## anti-CdI2-type dititanium monoxide(10-10) (space group P-3m1), 7.7 Å thick film
PBE results
remark: doubtful: it includes the strain energy of another functional's geometry
E_surf: 2.62 J/m^2

## antifluorite K2O (space group Fm-3m), (110) surface, 4.5 Å film
r²SCAN results
valence band maximum below the vacuum level: 2.27 eV

## Ga3SbAs2 (space group P3m1)
PET-OMAD-S (machine-learned potential) results
atomic volume: 24.6 Å³/atom

## CdCl2-type NiI2 (space group R-3m)
LDA results
remark: not the ground state
largest local magnetic moment (spin contribution): 1.152 μB
expt.: ordered moment 1.6 μB (for Ni, 4.2 K, neutron diffraction)

## intermetallic ThRhGa (space group P-62m)
PBEsol results
DOS within ~0.4 eV of EF: 0.637 states/eV per atom

## CdI2-type hafnium(IV) sulfide
PBE results
average electron effective mass: 0.56 m₀

## ordered Sn0.5Si2.5N4 (space group Pm), neutral N-site vacancy (V_N) (site 4 of 8), 28-atom simulation cell
HSE03 results
remark: doubtful
theoretical maximum gap around the Fermi energy: 1.415 eV
total magnetic moment per cell: 0.000 μB
largest local magnetic moment (spin contribution): 0.000 μB

## bismuth oxyselenide(101) (space group I4/mmm), 7.4 Å thick film
r²SCAN results
CBM depth below vacuum: 2.78 eV

## Pb2CSe2 (space group I-4m2), P substitutional on C (P_C), 1 in every 5 substituted
SevenNet-0 (machine-learned potential) results
remark: doubtful: it includes the strain energy of another functional's geometry
substitution energy: -2.60 eV

## InGaZnO4 (space group R3m), N substituting for O (next to 1 Ga and 3 Zn), 1 in 16
HSEsol results
theoretical maximum gap around the Fermi energy: 1.217 eV
theoretical E_LUMO − E_HOMO: 0.000 eV
total magnetic moment per cell: 1 μB
largest local magnetic moment (spin contribution): 0.481 μB
expt.: undoped InGaZnO4 (R-3m): band gap 3.27 eV (powder, optical gap)

## ordered In0.25Ga0.25Al0.5P(11-20) (space group R3m), 9.8 Å thick film
PBE results
theoretical Eg: 1.03 eV

## orthorhombic nickel monosilicide(001) (space group Pnma), 8.3 Å thick film
PBEsol results
DOS within ~0.2 eV of EF: 0.437 states/eV per atom

## ordered CdS0.6Se0.4 (space group Cm)
WC results
theoretical maximum gap around the Fermi energy: 0.534 eV
theoretical E_LUMO − E_HOMO: 0.534 eV

## BiSb3Te6 (space group Cm)
PBE+D3(BJ) results
mean interlayer distance: 9.984 Å

## α-chromic oxide, Mn substitutional on Cr (Mn_Cr), 1 in every 16 substituted
PBEsol results
theoretical E_LUMO − E_HOMO: 0.000 eV

## nickel thallium sulfide (Ni2TlS2) (space group I4/mmm)
PBEsol results
lattice constant a: 3.717 Å
unit-cell edge length c: 12.54 Å
density: 7.396 g/cm^3
average nearest-neighbor distance: 2.426 Å
shortest interatomic distance d_min: 2.218 Å
expt.: a = 3.792, c = 12.77 Å (diffraction)

## yttrium indium nitride (Y3InN4) (space group Pm-3m)
r²SCAN results
atomic volume: 14.3 Å³/atom

## hexagonal hafnium diboride(11-20), 9.4 Å thick film
r²SCAN results
DOS within ~0.2 eV of EF: 0.440 states/eV per atom

## ordered In0.5Ga0.5Se (space group P-3m1), two-dimensional crystal, 2-layer slab
PBE0@PBE results
valence band maximum below the vacuum level: 6.39 eV

## SnSSe (space group P3m1), neutral S-site vacancy (V_S) (site 1 of 3), pure-element reservoirs, 36-atom supercell
PBE+D3(BJ) results
formation energy: 1.70 eV

## ordered AlP0.5As0.5 (space group R3m), Cd substitutional on Al (Cd_Al) (next to 4 As), 1 in every 16 substituted
r²SCAN results
remark: doubtful: it includes the strain energy of another functional's geometry
substitution energy: 1.84 eV

## ZrSe3, sheet
PET-MAD-S 1.6 (machine-learned potential) results
heat of formation: -1.23 eV atom⁻¹

## Sc3InAlN5 (space group Cm), O substituting for N (next to 1 In and 5 Sc), 1 in 15
r²SCAN results
lattice constant a: 10.46 Å
unit cell dimension b: 3.140 Å
unit-cell edge length c: 7.693 Å
average distance from the dopant site to its 6 nearest neighbors: 2.285 Å
relative variation of the volume per atom: -0.169 %

## ScBiSb2Te6 (space group Cm)
r2SCAN+rVV10 results
theoretical Eg: 0.73 eV

## MnP-type chromium(III) phosphide(010), 6.0 Å thick film
PBEsol results
remark: doubtful
work function: 4.57 eV

## Li4PH (space group I41/a), (001) surface, 15.1 Å film
r²SCAN results
distance between the top and bottom atomic planes of the slab: 13.69 Å

## intermetallic Ag9InGaBi (space group P3), neutral Ag interstitial (Ag_i), pure-element reservoirs, 36-atom supercell
PBE results
formation energy: 0.73 eV

## SnPbSi4C3Ge3 (space group Cm)
r²SCAN results
atomic volume: 17.4 Å³/atom

## Si2GeN4(010) (space group P21/m), 4.4 Å thick film
revPBE+D3(BJ) results
valence band maximum below the vacuum level: 5.63 eV

## titanium niobium aluminum carbide (TiNbAlC) (space group P-3m1), (11-20)-oriented surface, 7.7 Å thick film
r²SCAN results
remark: doubtful: it includes the strain energy of another functional's geometry
E_surf: 2.66 J/m^2

## NbSeTe (space group P63mc), two-dimensional crystal, 2-layer slab
PBE+D3(BJ) results
DOS within ~0.2 eV of EF: 1.025 states/eV per atom

## ordered Ta0.5Nb0.5C (space group P-6m2)
PBE results
DOS within ~0.2 eV of EF: 0.433 states/eV per atom
mean Fermi velocity ⟨vF⟩: 6.179 10⁵ m/s